DFT results

hybrid DFT (HSE06) gives In<sub>2</sub>SiS<sub>3</sub> in No. 2 a calculated widest gap near the Fermi level of 2.034 eV and a calculated gap between filled and empty levels of 2.034 eV.
HSEsol gives a (001) slab of PdAu<sub>4</sub>Ag<sub>4</sub> in No. 139 (8.0 Å film) (remark: doubtful: it includes the strain energy of another functional's geometry) a surface energy of 1.22 J/m².
DFT (r2SCAN) predicts that In<sub>3</sub>Ga<sub>3</sub>AsP<sub>5</sub> in No. 6 has a longitudinal speed of sound in a polycrystal of 4.985 km/s, a transverse speed of sound in a polycrystal of 2.656 km/s and an elastic Debye temperature of 304.2 K.
DFT-PBEsol predicts that a (11-20) slab of Nb<sub>4</sub>W<sub>2</sub>Mo<sub>3</sub> in No. 164 (6.8 Å film) has a density of states within about 0.2 eV of the Fermi level of 1.072 states/eV per atom.
optB86b-vdW gives a neutral Al vacancy (site 1 of 5) in AlN in R3m (70-atom cell) a net spin moment of the cell of 2.998 μB and a largest spin moment on one atom of 0.425 μB.
hybrid DFT (HSE06) predicts that a (11-20) slab of CeTi<sub>2</sub>O<sub>6</sub> in No. 162 (7.6 Å film) has a calculated smallest direct gap of 3.477 eV. In the lab, bulk CeTi2O6 (C2/m) shows a band gap of 2.7 eV.
DFT-PBEsol predicts that Ti3NbCo4Si4 in Pm has a volume of 14.3 Å³ per atom.
mBEEF gives a palladium dopant on a silicon site in Hf<sub>3</sub>Si<sub>2</sub> in No. 127 (1 in 12) a density of states within about 0.4 eV of the Fermi level of 0.700 states/eV per atom.
DFT-PBEsol predicts that a neutral C vacancy in Sc2C in R-3m (36-atom cell) (remark: doubtful: the average over energy may be far from the value at the Fermi level itself, and can even change the other way) has a density of states within about 0.4 eV of the Fermi level of 0.803 states/eV per atom.
mTASK gives AgGaP<sub>2</sub>Se<sub>4</sub>S<sub>2</sub> in No. 5 an onset of strong absorption (10 per μm) of 3.262 eV, a reflectance at 589 nm of 22.70 %, a refractive index at 589 nm of 2.816, an extinction coefficient at 589 nm of 0.101, a refractive index at 193 nm of 2.435 and an extinction coefficient at 193 nm of 1.368.
DFT (r2SCAN) predicts that Nb substituting for Hf (site 2 of 3) in Hf6C5 in R-3m (1 in 18) has a density of states within about 0.4 eV of the Fermi level of 0.377 states/eV per atom.
HISS predicts that a phosphorus dopant on a sulfur site in CuBSSe in No. 24 (1 in 8) has a calculated widest gap near the Fermi level of 1.528 eV, a calculated gap between filled and empty levels of 1.129 eV, a net spin moment of the cell of 1 μB and a largest spin moment on one atom of 0.221 μB.
DFT-PBEsol predicts that Nb<sub>2</sub>CoNi<sub>3</sub> in No. 194 (remark: without LO-TO splitting) has a highest zone-center phonon frequency of 388 cm⁻¹.
DFT (r2SCAN) gives a neutral missing germanium atom (site 5 of 7) in Ge<sub>7</sub>S<sub>3</sub>Se<sub>4</sub> in No. 8 (42-atom cell, from the pure elements) (remark: doubtful: it includes the strain energy of another functional's geometry) a formation energy of -0.06 eV.
PET-OMat-S (machine-learned potential) predicts that a (010) slab of Hf<sub>6</sub>In<sub>5</sub>Sb in No. 65 (13.2 Å film) has a surface energy of 1.14 J/m².
DFT (r2SCAN) predicts that a neutral N vacancy (next to 6 Mo) in Ti2Mo6CN3 in C2 (36-atom cell) has a density of states within about 0.4 eV of the Fermi level of 0.487 states/eV per atom.
hybrid DFT (HSE06) gives a (100)-oriented film of LaAg<sub>2</sub>Zn<sub>2</sub> (about 8 Å thick (on the ordered crystal's own axes)) a density of states within about 0.2 eV of the Fermi level of 0.454 states/eV per atom.
DFT (r2SCAN) gives InGa7P2As6 in Cmm2 a calculated widest gap near the Fermi level of 1.040 eV and a calculated gap between filled and empty levels of 1.040 eV.
DFT-PBEsol gives a (11-20) slab of MgCo<sub>4</sub>Ga<sub>3</sub> in No. 166 (8.1 Å film) a mean distance to the nearest neighbour of 2.415 Å, a distance between the film's outermost nuclei of 6.936 Å and a shortest distance between two atoms of 2.367 Å.
r2SCAN+rVV10 gives an aluminum dopant on a nickel site (8-fold site) in Ni<sub>5</sub>Si<sub>3</sub> in No. 193 (1 in 20) a density of states within about 0.4 eV of the Fermi level of 0.329 states/eV per atom.
DFT-PBEsol predicts that a (101) slab of Hf<sub>3</sub>Ge<sub>2</sub> in No. 127 (6.5 Å film) has a density of states within about 0.2 eV of the Fermi level of 0.896 states/eV per atom.
vdW-DF2 predicts that TiMnSe4 in C2/m has a net magnetic moment of 0.47 μB per atom.
DFT (r2SCAN) predicts that the (110) surface of MnNiN2 in I-42d (9.0 Å film) has a density of states within about 0.2 eV of the Fermi level of 0.636 states/eV per atom.
vdW-DF3-opt2 gives Ta<sub>3</sub>V<sub>4</sub>Sn in No. 123 a density of states within about 0.4 eV of the Fermi level of 1.198 states/eV per atom.
DFT (r2SCAN) gives ZrGeO4 in P4/nbm a shear modulus (Hill average) of 87.46 GPa, a Young's modulus (Hill average) of 233.8 GPa, a Poisson's ratio (Hill average) of 0.337, a longitudinal speed of sound in a polycrystal of 7.632 km/s, a transverse speed of sound in a polycrystal of 3.786 km/s and an elastic Debye temperature of 580.8 K.
DFT (r2SCAN) predicts that a neutral missing yttrium atom (next to 6 Se) in Y<sub>2</sub>Tl<sub>2</sub>SSe<sub>3</sub> in No. 156 (32-atom cell) (remark: doubtful) has a net spin moment of the cell of 0.005 μB and a largest spin moment on one atom of 0.000 μB.
HSEsol gives a neutral nitrogen interstitial defect in SrMg<sub>11</sub>Ni in No. 2 (26-atom cell) a density of states within about 0.4 eV of the Fermi level of 0.407 states/eV per atom.
DFT (r2SCAN) predicts that a neutral S vacancy (site 2 of 3) in Pb6S5Te in C2/m (36-atom cell) has a mean outward shift of the defect site's first shell of neighbours of -0.067 Å and a largest shift of a host atom of 0.367 Å.
MS-B86bl gives a neutral missing tantalum atom in Ti<sub>3</sub>TaWC<sub>5</sub> in No. 160 (40-atom cell, from the pure elements) (remark: doubtful: it includes the strain energy of another functional's geometry) a formation energy of 6.24 eV.
DFT (r2SCAN) gives neutral antisite zinc on the tin sublattice (4-fold site) in Sr<sub>2</sub>Rh<sub>4</sub>ZnSn<sub>3</sub> in No. 115 (30-atom cell) a mean outward shift of the defect site's first shell of neighbours of -0.091 Å and a largest shift of a host atom of 0.091 Å.
SevenNet-0 (machine-learned potential) gives TmZnSn<sub>2</sub> in No. 129 a volume of 23.2 Å³ per atom.
N12 predicts that Se substituting for S (site 2 of 3) in Ag3PS4 in Pmn21 (1 in 16) has a calculated widest gap near the Fermi level of 1.319 eV and a calculated gap between filled and empty levels of 1.319 eV. Measurements on undoped Ag3PS4 (Pmn21) find a band gap of 2.43 eV (powder, diffuse reflectance).